DFT results

Calculations on orthorhombic In4Cu2SbAsTe4 in C222, No. 21 with mBEEF (remark: doubtful: the gap is so narrow that the bands may be crossed or inverted) yield a calculated band gap of 0.02 eV. Calculations on trigonal SnGe5Se5Te in P3m1, No. 156 (at a pressure of 1 GPa) with HSE06 yield a lowest zone-centre optic mode frequency (negative when imaginary) of 34.98 cm-1. With HSE06, we obtain for hexagonal IrTaGe in P-62m, No. 189 a D(E) averaged from about 0.2 eV below to about 0.2 eV above E_F of 0.581 states/eV per atom. With PET-OMAD-S (machine-learned potential), we obtain for triclinic TlPS2TeSe in P1, No. 1 an atomic volume of 27.8 Å3/atom. Calculations on orthorhombic BaSi in Cmcm, No. 63 with optB88-vdW yield an atomic volume of 31.6 Å3/atom. Experiment gives it a volume of 30.97 Å³/atom (diffraction). Calculations on orthorhombic TiNbC in Pmmn, No. 59 with vdW-DF-cx yield a calculated band gap of 0.00 eV. With HSE06, we obtain for orthorhombic AuZnSr3Ba in Pmm2, No. 25 (remark: doubtful: it relaxed to a cell whose proportions differ from the given one's by over 8%) a calculated band gap of 0.00 eV. With r²SCAN, we obtain for tetragonal Pt2RhTa in P4/mmm, No. 123 a Debye temperature from elastic constants of 366.4 K. Calculations on rhombohedral Pt2PdSb2 in R-3m, No. 166 (uniaxially strained by -1% along [1-100]) with r²SCAN yield a D(E) averaged from about 0.2 eV below to about 0.2 eV above E_F of 0.355 states/eV per atom, an elastic strain energy of 0.404 meV atom⁻¹ and a uniaxial stress (tension positive) of -0.669 GPa. Calculations on tetragonal In3Mg in I4/mmm, No. 139 (in the unit cell of TiIn3) with r²SCAN yield a lowest zone-centre optic mode frequency (negative when imaginary) of 71.62 cm-1. With GGA-PBEsol, we obtain for monoclinic Au3ScY2O6 in C2/m, No. 12 (remark: doubtful) a conduction-band effective mass of 0.37 m_0. Calculations on tetragonal ordered Hg0.2Zn0.8S in I-4, No. 82 ((001) in-plane biaxial strain of +0.8%) with r²SCAN0 yield a calculated direct gap E_g,dir of 3.458 eV.